Simulation summary

Ag4Ge2HgS7 (Cc), copper replacing silver (Cu_{Ag}) (site 2 of 4), 1 in every 8 substituted | DFT (r2SCAN) | lattice parameter a: 17.55 angstrom | b: 6.767 angstrom | lattice parameter c: 10.50 angstrom | average distance from the dopant site to its 4 nearest neighbors: 2.306 angstrom | lattice volume change on a per-atom basis: -2.040 %
MgLa2Y (C2/m), Cd substituting for Mg, 1 in 8 | DFT (r2SCAN) | electronic density of states near the Fermi level (within about 0.4 eV): 1.178 states/eV per atom
Cs2PtSSe (Imm2), neutral vacancy on the platinum sublattice (V_{Pt}), 35-atom supercell, elemental reference states | hybrid DFT (HSE06) (remark: doubtful: it includes the strain energy of another functional's geometry) | formation energy: 3.60 eV
NSnTi3 (Cmcm) | DFT (r2SCAN) | electronic density of states near the Fermi level (within about 0.4 eV): 0.599 states/eV per atom
Ag3Al4GaLa2 (P-4m2) | hybrid DFT (HSE06) | electronic density of states near the Fermi level (within about 0.4 eV): 0.380 states/eV per atom
C2N3VZr4 (Imm2) | hybrid DFT (HSE06) | electronic density of states near the Fermi level (within about 0.4 eV): 0.316 states/eV per atom
chalcopyrite silver gallium selenide, copper replacing gallium (Cu_{Ga}), 1 in every 8 substituted | r2SCAN+D4 (remark: doubtful: the moment doesn't fit the electron count, so bands are partly filled on this k-mesh) | calculated largest energy gap near the Fermi level: 0.706 eV | calculated energy gap between occupied and unoccupied states: 0.000 eV [expt.: undoped AgGaSe2 (chalcopyrite, I-42d): band gap = 1.83 eV (300 K)]
KAuC2 (P4/mmm), (110) surface, 12.0 Å film | DFT (r2SCAN) | surface energy γ: 0.18 J/m²
BaCaAsF (P4/nmm) | DFT (PBEsol) | enthalpy of formation: -2.11 eV atom⁻¹
HfTa3Mn8 (P3m1) | hybrid DFT (HSE06) (remark: doubtful: the cells may be in different spin or electronic states, so their differences needn't come from the stated change) | electronic density of states near the Fermi level (within about 0.4 eV): 0.485 states/eV per atom | spin polarization ratio near the Fermi energy: 6.55 %
Au3Cu13 (Amm2), neutral vacancy on the gold sublattice (V_{Au}) (next to 1 Au and 11 Cu), simulation box of 32 atoms | hybrid DFT (HSE06) | electronic density of states near the Fermi level (within about 0.4 eV): 0.237 states/eV per atom
lithium cuprate (C2/m) | MVS | highest spin magnetic moment among all atomic sites: 0.557 μB [expt.: Li2CuO2 (orthorhombic Immm): ordered moment = 0.96 μB (for Cu, powder neutron diffraction)]